DFT results

formula, symmetry, system, lab value, method, result
M-type LuTaO4, C2/c, +0.5% biaxial strain in the (001) plane, unstrained LuTaO4 (P2/c): volume = 11.92 Å³/atom (diffraction), HSE06, average volume per atom 12.0 Å3/atom
Mn7Co, R-3m, -, -, PBEsol+DMFT, largest persistent d-electron local moment in the paramagnet 1.917 μ_B; highest instantaneous on-site magnetic moment of the d electrons 2.665 μ_B; mass enhancement m*/m 3.111